Hf2TiCN2 (I4/mmm) by LDA -> density of states within about 0.2 eV of the Fermi level 0.275 states/eV per atom
trigonal Mo1 Nb1 P4 Ta2 (P3m1) by PET-MAD-S 1.6 (machine-learned potential) -> shear modulus (Hill average) 114.8 GPa, Young's modulus (Hill average) 281.8 GPa, elastic constant C11 271.3 GPa, elastic constant C12 88.61 GPa, elastic constant C13 124.2 GPa, elastic constant C33 362.6 GPa
trigonal Li1 Si1 (P3m1) by HSE06+D3(BJ) (remark: doubtful: it includes the strain energy of another functional's geometry) -> energy of formation -0.12 eV per atom [observed: Li1 Si1 (I41/a): formation enthalpy -36.61 kJ/mol, or -0.1897 eV/atom (powder, 298 K)]
tetragonal Cd1 Ge2 Sb4 Zn1 (I-4), fixed CdZnSn2Sb4 cell by r2SCAN -> lowest optical phonon at the zone centre (negative if imaginary) 50.81 cm⁻¹